1. trigonal ZnCd2MgS4 (P3m1): PBEsol cell volume per atom 23 Å3/atom
2. Zr2Hf2Te4Se3S, ultrathin sheet: PBEsol (remark: doubtful: it includes the strain energy of another functional's geometry) ΔE_mix vs. isostructural 2D Hf2Zr2Se3S5 and 2D Hf2Zr2Te5Se3 4.266 meV/atom
3. cubic aluminum nitride (AlN) (F-43m): AM05 B0 201 GPa [lab value: AlN (P63mc): bulk modulus = 200 GPa (polycrystal, ultrasonic)]
4. palladium (Pd): LAK (remark: doubtful) electronic density of states near the Fermi level (within about 0.4 eV) 1.625 states/eV per atom
5. monoclinic BiSbSe2Te (C2/m), ultrathin sheet, 2 layers: optB86b-vdW electron affinity 4.9 eV
6. α-quartz silica, (0001) face, 9.1 Å film: r²SCAN E_vac − E_VBM 8.7 eV [lab value: SiO2 (amorphous): ionisation energy = 9.4 eV]
7. norsethite MgBaC2O6 (R-3m), (11-20) face, 5.0 Å film: PBE0@PBE calculated band gap Eg 6.5 eV
8. LiNbO3-type manganese metastannate: HSE06 max. atomic spin moment ms 4.121 μ_B
9. tetragonal Zr2CN (P4/nmm), (1 0 0) face, 6.5 Å film: SevenNet-0 (machine-learned potential) surface energy per unit area 2.5 J/m2
10. PbSnO2 (P4mm), sheet, 1 layer: rev-vdW-DF2 energy of cleavage 0.4 J/m2
11. hexagonal MoTaC2 (P-6m2), neutral Ta monovacancy (VTa), 36-atom cell: vdW-DF-C09 electronic density of states near the Fermi level (within about 0.4 eV) 0.453 states/eV per atom
12. orthorhombic niobium pentoxide (Nb2O5) (Pmmn): r2SCAN+rVV10 formation energy per atom -2.9 eV/atom [lab value: Nb2O5 (phase not stated): formation enthalpy = -462.96 kcal/mol (298 K)]
13. cubic potassium fluoride (KF) (Fm-3m), (0 0 1) face, 21.2 Å film: PBEsol average nearest-neighbor distance ⟨dNN⟩ 2.636 Å, slab thickness d between the centres of the outermost atoms 18.57 Å, smallest interatomic separation 2.620 Å
14. orthorhombic ZrHfSi4 (Pmma), (1 0 0) face, 3.7 Å film: PBE average nearest-neighbor distance ⟨dNN⟩ 2.497 Å, slab thickness d between the centres of the outermost atoms 2.226 Å, smallest interatomic separation 2.360 Å
15. Hf3Si3N8 (R3), neutral N vacancy (next to 1 Si), 28-atom cell: PBEsol net spin magnetisation per cell 1 μ_B, max. atomic spin moment ms 0.230 μ_B
16. trigonal AlScIn4As2N4 (P3m1): HSE06 calculated band gap Eg 0.0 eV
17. monoclinic AlGaIn2N4 (Pm): HSE06@PBE calculated largest gap near EF 1.996 eV, calculated highest occupied to lowest unoccupied eigenvalue gap 1.996 eV
18. B2 RuHf, (1 1 0) face, 9.1 Å film: PBEsol average nearest-neighbor distance ⟨dNN⟩ 2.703 Å, slab thickness d between the centres of the outermost atoms 6.793 Å, smallest interatomic separation 2.639 Å
19. ScHf2C3 (P-3m1), neutral Sc-on-Hf antisite, 24-atom cell, from the pure elements: PET-OMAD-S (machine-learned potential) formation energy 1.6 eV
20. monoclinic ReGe2 (C2/m), (1 0 0) face, 4.0 Å film: r2SCAN+D3(BJ) vacuum work function 4.6 eV
21. MoWS4, sheet: PBEsol E_vac − E_VBM 5.8 eV
22. triclinic Pb2Li6NaKO8 (P1): AM05 effective mass of electrons 0.44 m_e
23. strontium nitride fluoride (Sr2NF), slab cut parallel to the (11-20) plane, about 8 Å thick ({110} on the underlying cubic axes): PBE+D3(BJ) calculated band gap Eg 0.6 eV
24. α-tungsten diphosphide: RPBE (remark: doubtful: it includes the strain energy of another functional's geometry) formation energy per atom -0.3 eV/atom